Mg2Hg2SSe3 [R3m] (+1.5% uniaxial strain along [1-100]) was studied in TASK, where its calculated minimum direct band gap equals 0.925 eV.
When FeB2 (P6/mmm) is measured, the volume is 8.12 Å³/atom (diffraction). iron diboride (FeB<sub>2</sub>) [Pmmn, no. 59] was studied in SG4, where its mean atomic volume equals 7.5 A^3/atom.
intermetallic TiVRh [P2/c, no. 13] was studied in r2SCAN+SOC, where its calculated E<sub>g</sub> equals 0.00 eV.
dibarium trisilicate (Ba<sub>2</sub>Si<sub>3</sub>O<sub>8</sub>) [P2<sub>1</sub>, no. 4] (-1.5% biaxial strain parallel to (001)) was studied in r2SCAN+D3(BJ)-ATM (remark: without LO-TO splitting), where its highest optical phonon frequency at Γ equals 1170 cm-1.
Pt<sub>6</sub>Pd<sub>5</sub>Si (platinum palladium silicide) [Cmmm, no. 65] (keeping the Pt<sub>6</sub>Ni<sub>5</sub>Si lattice) was studied in HSE06, where its calculated E<sub>g</sub> equals 0.00 eV.
Tl<sub>2</sub>NbO<sub>3</sub>F [I4mm, no. 107] (-1% uniaxial deformation along [100]) was studied in r2SCAN, where its c-axis length equals 15.28 Å, its crystal density equals 7.992 g/cm3, its average nearest-neighbour interatomic distance equals 2.213 Å, its maximum distance from Nb to its first-shell neighbors equals 2.236 Å and its average lateral strain equals 0.357 %.
BaScAuTe3 [Cmcm] was studied in AM05 (remark: doubtful: it includes the strain energy of another functional's geometry), where its formation energy per atom equals -1.09 eV/atom.
LaZnGeI [R-3m, no. 166] (+3.6% biaxial strain in (0001), no Poisson relaxation) was studied in HSE06+D3, where its calculated minimum direct band gap equals 1.056 eV, its elastic strain energy equals 22.63 meV per atom and its ⟨σ<sub>∥</sub>⟩ (tension positive) equals 3.225 GPa.
intermetallic Rh<sub>2</sub>Al<sub>3</sub>In<sub>3</sub> [Pmc2<sub>1</sub>, no. 26] was studied in PET-OMat-S (machine-learned potential), where its mean atomic volume equals 18.8 A^3/atom.
Within LAK, intermetallic CrRh<sub>3</sub> [Pm-3m, no. 221] is found to have a density of states within about 0.2 eV of the Fermi energy of 0.974 states/eV per atom, a ⟨v<sub>F</sub>⟩ of 5.168 10⁵ m/s, a spin polarization ratio near the Fermi energy of 23.75 % and a highest spin moment of any atom of 3.004 μB.
Measurements on Ga2PAs (alloy, F-43m) find a band gap of 2.0 eV (300 K). Ga<sub>2</sub>PAs [P4/mmm, no. 123] was studied in r2SCAN+D3(BJ), where its calculated E<sub>g</sub> equals 0.00 eV.
intermetallic MnCoPd<sub>2</sub> [C2/m, no. 12] was studied in PET-OMat-S (machine-learned potential), where its formation energy per atom equals -0.01 eV/atom.
Within PET-OMat-S (machine-learned potential), intermetallic TiNbCu<sub>4</sub>Al<sub>2</sub> [P4/mmm, no. 123] (-1% biaxial strain parallel to (001)) is found to have a mean atomic volume of 13.9 A^3/atom.
intermetallic Zr<sub>3</sub>CoBi [P2<sub>1</sub>/m, no. 11] was studied in SG4, where its mean atomic volume equals 20.6 A^3/atom.
Ag<sub>3</sub>Ga<sub>2</sub>AlSeS<sub>5</sub> [P1, no. 1] was studied in HSE06, where its formation energy per atom equals -0.70 eV/atom.
Within r2SCAN, SrLaZn<sub>2</sub>Si<sub>2</sub> (strontium lanthanum zinc silicide) [Pmma, no. 51] is found to have a density of states within about 0.4 eV of the Fermi energy of 0.465 states/eV per atom.
CoPtNi<sub>2</sub>Si<sub>4</sub> (cobalt platinum nickel silicide) [I4mm, no. 107] (+1.2% biaxial strain parallel to (001)) was studied in optB88-vdW, where its density of states within about 0.2 eV of the Fermi energy equals 0.374 states/eV per atom.
intermetallic FePd<sub>6</sub>Ni<sub>2</sub> [Fmmm, no. 69] (+2.4% biaxial strain in (001), no Poisson relaxation) was studied in EAM (force field), where its elastic strain energy equals 17.34 meV per atom and its ⟨σ<sub>∥</sub>⟩ (tension positive) equals 7.997 GPa.
Within r2SCAN, Ag<sub>2</sub>ZnSiSe<sub>2</sub>Te<sub>2</sub> [C2, no. 5] (-1% uniaxial deformation along [100]) is found to have a maximum distance from Ag to its first-shell neighbors of 2.762 Å and an average lateral strain of 0.389 %.
MgHg3Te4 [Amm2] was studied in PBEsol, where its mean atomic volume equals 34.2 A^3/atom.
Within rVV10, fcc Rn (R-3m before relaxation) is found to have a mean atomic volume of 58.9 A^3/atom.
Within HSE06, GeSi3C3Sn [P3m1] (-3% uniaxial strain along [0001]) is found to have a density of states within about 0.4 eV of the Fermi energy of 0.073 states/eV per atom.
AgTaI<sub>6</sub> (silver tantalum iodide) [C2/m, no. 12] was studied in rev-vdW-DF2, where its formation energy per atom equals -0.65 eV/atom.
intermetallic AgCuAu<sub>3</sub>Sn<sub>3</sub> [P3m1, no. 156] was studied in PET-OMat-S (machine-learned potential), where its mean atomic volume equals 22.0 A^3/atom.